DFT results

- ordered Mg0.5Zn0.5O(1 0 0) [Pmn2_1], 5.0-Å-thick slab: DFT-PBE ionization energy 5.7 eV
- wurtzite ZnO(10-10) [P6_3mc], 8.4-Å-thick slab: DFT (LDA) ionization energy 6.2 eV [observed: ionisation energy = 7.82 eV ((10-10) face)]
- AuBr [P4_2/ncm], freestanding sheet, thickness of 3 layers: HSE06@PBE ionization energy 5.7 eV
- ordered W0.5Mo0.5Se2 [Pmmn], freestanding sheet, thickness of 2 layers: r²SCAN+rVV10 ionization energy 5.2 eV
- V2MoO8, tin replacing vanadium (site 2 of 2) in a sheet, 1 of 6 replaced: DFT-PBE (remark: doubtful) ionization energy 8.4 eV
- Si2CN4(1 0 0) [Aea2], 5.5-Å-thick slab: DFT-PBE ionization energy 6.4 eV
- CaBr2, slab cut parallel to the (001) plane, around 11 angstroms thick, outermost calcium swapped out for strontium: DFT (LDA) ionization energy 6.2 eV
- In2GaAlN4(11-20) [P3m1], 8.4-Å-thick slab: HSE06@PBE ionization energy 6.1 eV